Simulation summary

tetragonal Al4CuMo [P4/mmm, No. 123], (101)-oriented surface, 10.1-Å-thick slab by vdW-DF3-opt1 -> computed bandgap 0.0 eV
CdHg4SeS4 [P1] by BEEF-vdW -> computed bandgap 0.0 eV
CoGaMnPt, thin film exposing the (110) face, ca. 8 Å thick, outermost cobalt exchanged for iridium by DFT-LDA -> computed bandgap 0.0 eV
Sc2CuS [Cmcm], (110) surface, 10.5 Å film by HSEsol -> computed bandgap 0.0 eV
rhombohedral Ga2InRhSc4 [R-3m, No. 166], (11-20)-oriented surface, 9.5-Å-thick slab by HSE06 hybrid DFT -> computed bandgap 0.0 eV
rhombohedral CaN2Ta [R-3m, No. 166], (10-10)-oriented surface, 9.1-Å-thick slab by HISS+SOC -> computed bandgap 0.0 eV
tetragonal HfPd5Sc4 [P4/mmm, No. 123] by HSEsol -> computed bandgap 0.0 eV
monoclinic Cs2F7Pa [C2/c, No. 15], (001)-oriented surface, 10.4-Å-thick slab by HISS -> computed bandgap 7.4 eV
orthorhombic CoPt3 [Pmmm, No. 47] by HSE06 hybrid DFT -> computed bandgap 0.0 eV
rhombohedral Al4CoNi2 [R-3m, No. 166] by HISS -> computed bandgap 0.0 eV
tetragonal Ni3Sb [I4/mmm, No. 139], (100)-oriented surface, 5.5-Å-thick slab by HISS -> computed bandgap 0.0 eV
tetragonal CGaTi3 [P4/mbm, No. 127], (100)-oriented surface, 5.8-Å-thick slab by HISS -> computed bandgap 0.0 eV
rhombohedral BaCu2Rh [R-3m, No. 166], (11-20)-oriented surface, 4.3-Å-thick slab by HSE06 hybrid DFT -> computed bandgap 0.0 eV
cubic Cu2OTi3 [P4132, No. 213], (001)-oriented surface, 5.0-Å-thick slab by HSE06 hybrid DFT -> computed bandgap 0.0 eV
trigonal MnTe2 [P-3m1, No. 164] by HSE06 hybrid DFT -> computed bandgap 0.0 eV
Ca2MgS3 [Immm], (001) surface, 11.6 Å film by HSE06 hybrid DFT -> computed bandgap 3.3 eV
trigonal N2TiZr [P-3m1, No. 164], (10-10)-oriented surface, 9.0-Å-thick slab by HSE06 hybrid DFT -> computed bandgap 0.0 eV
LiO2Cl [P42/ncm], sheet, 1 layer by HSE06+D3 -> computed bandgap 5.4 eV
orthorhombic NiPd2Te2 [Ibam, No. 72], (010)-oriented surface, 11.3-Å-thick slab by HISS -> computed bandgap 0.0 eV
trigonal AlAsSSi [P3m1, No. 156], 2D slab, 2L by evGW0@r²SCAN -> computed bandgap 2.3 eV
tetragonal Al2CaZn2 [I4/mmm, No. 139] by HSE06 hybrid DFT -> computed bandgap 0.0 eV
1T-PdSe2 [P-3m1, No. 164] by vdW-DF-C09 -> computed bandgap 0.0 eV; vs measured: PdSe2 (orthorhombic, Pbca): band gap 0.4 eV (polycrystal, thermal gap, p-type)
monoclinic CoTeY3 [P21/m, No. 11] by AM05 -> computed bandgap 0.0 eV
monoclinic Pd3Se3Te [Cm, No. 8] by HISS -> computed bandgap 0.0 eV
rhombohedral CrMn3Te8 [R-3m, No. 166], 2D slab, 2L by SOGGA -> computed bandgap 0.0 eV
hexagonal NV2Zn [P63/mmc, No. 194], (10-10)-oriented surface, 7.4-Å-thick slab by HSE06 hybrid DFT -> computed bandgap 0.0 eV
tetragonal SeTa2 [P4/nmm, No. 129], 2D slab, 3L by r²SCAN+D3(BJ) -> computed bandgap 0.0 eV; vs measured: bulk SeTa2 (P4/nmm): band gap 0 eV (a metal, no gap)
orthorhombic BiCs2K2O12Ta3 [Fmmm, No. 69] by BLYP -> computed bandgap 0.0 eV
tetragonal Pd3Ti [I4/mmm, No. 139] by HSEsol -> computed bandgap 0.0 eV
monoclinic Ba3P4Zn2 [C2/m, No. 12], (010)-oriented surface, 8.6-Å-thick slab by HSE06 hybrid DFT -> computed bandgap 0.6 eV
rhombohedral IrKS2 [R-3m, No. 166], (11-20)-oriented surface, 9.3-Å-thick slab by HSEsol -> computed bandgap 1.2 eV
tetragonal B2BaRh2 [I4/mmm, No. 139], (101)-oriented surface, 7.3-Å-thick slab by rMS-RPBEl -> computed bandgap 0.0 eV